Simulation summary

Crystal; Space group; Functional; Cell volume per atom [Å³ per atom]; measured
triclinic Cs2Rh3Nb3Te12; P1; r2SCAN+rVV10; 34.7; -
PtXeF6; P-1; r2SCAN+D4; 16.9; -
orthorhombic KTcAgH9; Amm2; r²SCAN; 10.2; -
hexagonal Ca4Rh9Pb3B2; P-6m2; r²SCAN; 17.6; -
hexagonal Ta3CP; P6_3mc; r²SCAN; 14.5; -
Sm2Mg5Ni2Cd; C2/m; GGA-PBEsol; 20.8; -
orthorhombic V2BeB2; Immm; r²SCAN; 8.7; -
monoclinic NaMoO2; C2/c; r²SCAN; 10.7; -
Nd5Fe4Ni15B6; P6/mmm; r²SCAN; 12.7; -
monoclinic Gd2OCl4; P2_1/m; r2SCAN+rVV10; 21.2; -
orthorhombic Ru2ZnB2; Cmmm; r²SCAN; 10.5; -
tetragonal Ba3MgON2; P4/mmm; r²SCAN; 23.0; -
rhombohedral barium titanate; R3m; GGA-PBEsol; 12.7; volume = 12.83 Å³/atom (diffraction)
NdMg4Pt3In; Amm2; r²SCAN; 20.2; -
CuCoO(PO4); Imma; r2SCAN+U; 10.7; -
cubic Li2NiSb; F-43m; r²SCAN; 14.2; -
hexagonal ZrNi2Zn3; P6/mmm; r²SCAN; 14.2; -
orthorhombic ScIn2; Cmmm; r²SCAN; 22.6; -
orthorhombic Li2Mg3Sn2; Ibam; r²SCAN; 22.3; -
Na4EuSi2S6; C2/m; GGA-PBE; 22.8; -
orthorhombic TiNb2Ru3As3; Amm2; GGA-PBEsol; 14.9; -
CrZr(BO3)2; P-1; r2SCAN+U; 10.4; -
orthorhombic Sn2IF3; Cmcm; r²SCAN; 23.1; volume = 22.97 Å³/atom (diffraction)
tetragonal SrZnNF; P4/nmm; r2SCAN+rVV10; 14.0; -
triclinic Li3Ni4MnO8; P1; r²SCAN; 8.6; -
orthorhombic AuAsTe; Pca2_1; optB88-vdW; 26.6; -
hexagonal CsYBr3; P6_3/mmc; r2SCAN+rVV10; 35.6; -
monoclinic AgSnF8; Cm; GGA-PBE; 18.3; -
MnGeTe2; P4/nmm; r2SCAN+rVV10; 28.3; -
melilite-type Ba2MnSi2O7; -; r²SCAN; 15.6; -
Rb4Bi5Se10; C2/m; r2SCAN+rVV10; 32.7; -
monoclinic NaMnI4; Cc; r²SCAN; 38.4; -